DFT results

Rb₂HOBr (No. 11) ([001] axis strained uniaxially by +1%) was studied in r²SCAN, where its a equals 6.959 angstrom, its cell length b equals 4.453 angstrom, its c equals 9.016 angstrom, its theoretical density equals 3.357 g/cm3, its average nearest-neighbor distance ⟨dNN⟩ equals 2.141 angstrom and its minimum first-shell distance around Br equals 3.174 angstrom. As measured, Rb2HOBr (P21/m) has a = 6.918, b = 4.483, c = 8.85 Å (single crystal, single-crystal X-ray diffraction, on the paper's own axes).
Within LAK, Ti₆GaN (No. 148) is found to have a calculated energy band gap of 0.0 eV.
Within HSEsol, AuAgIn₂ (No. 6) is found to have a mean density of states in a window of roughly ±0.2 eV centred on EF of 0.267 states/eV per atom and a ⟨vF⟩ of 11.36 10⁵ m/s.
NaAgTe (No. 216) was studied in HSE, where its calculated energy band gap equals 1.4 eV.
Within GGA-PBEsol, CaSc2Te3 (P-3m1) (on the lattice of CaY2Te3) is found to have a phonon resistivity ρph perpendicular to c at T = 300 K of 73.38 μΩ-cm, a ρc (phonon-limited, 300 K) of 412.7 μΩ-cm, a λep of 0.448 and a conduction-electron mean free path at 300 K of 2.934 nm.
Within LDA, In2B4As3Sb3 (P3m1) is found to have a mean density of states in a window of roughly ±0.4 eV centred on EF of 0.127 states/eV per atom.
Within GGA-PBEsol, ordered CaS₀.₂₅Se₀.₇₅ (No. 123) is found to have a G_Hill of 36.20 GPa, a Young's modulus (Voigt–Reuss–Hill average) of 88.76 GPa, an elastic stiffness constant C11 of 99.88 GPa, an elastic stiffness constant C12 of 42.28 GPa and an elastic stiffness constant C13 of 19.66 GPa.
Within PET-OMAD-S (machine-learned potential), In2Al3Sb5 (I-4m2) (remark: without LO-TO splitting) is found to have a top zone-centre optical mode of 319 1/cm.